Computed values

Sr10N4SeS3 (P1, #1) was studied in DFT-r2SCAN, where its direction-averaged hole mass m_h (harmonic mean) equals 2.139 m_e. Within DFT-r2SCAN, TiCr5Ga2 (P-4m2, #115) (+3% [100] uniaxial strain, lateral dimensions fixed) is found to have a density of states within about 0.2 eV of the Fermi energy of 0.705 states/eV per atom, a strain energy per atom of 11.11 meV per atom and a σ (uniaxial, tension positive) of 9.751 GPa. Experiment gives Cu2ZnSnSe4 (I-42m) a volume of 22.93 Å³/atom (diffraction). wurtzite-stannite Cu2ZnSnSe4 was studied in DFT-PBEsol, where its cell volume per atom equals 22.7 Å³ per atom. CTe2 (R-3m, #166) was studied in rVV10, where its cell volume per atom equals 34.7 Å³ per atom.